Calculated properties

Within r2SCAN meta-GGA, Li2FeSiO4 (Pmn21) is found to have a unit cell dimension a of 6.260 angstrom, a b-axis length of 5.294 angstrom and a cell length c of 4.926 angstrom. When it is measured, a = 6.278, b = 5.351, c = 4.972 Å (diffraction, on the paper's own axes).
Within r2SCAN meta-GGA, orthorhombic TaNb3N4 (Amm2, No. 38) is found to have a unit cell dimension a of 2.950 angstrom, a b-axis length of 5.759 angstrom and a cell length c of 10.21 angstrom.
A Ge_Sb center in trigonal KMgSbCl6 (P312, No. 149) (Ge doping level: 25%) was studied in HSE06 hybrid DFT, where its unit cell dimension a equals 6.679 angstrom, its cell length c equals 6.967 angstrom, its average bond length at the dopant site (6 nearest neighbors) equals 2.473 angstrom and its relative change in volume per atom equals -1.746 %.
A Hf_Nb center in cubic Nb6RhAu (Pm-3, No. 200) (1 out of 24) was studied in r2SCAN meta-GGA, where its unit cell dimension a equals 5.191 angstrom, its average bond length at the dopant site (14 nearest neighbors) equals 3.033 angstrom and its relative change in volume per atom equals 0.520 %.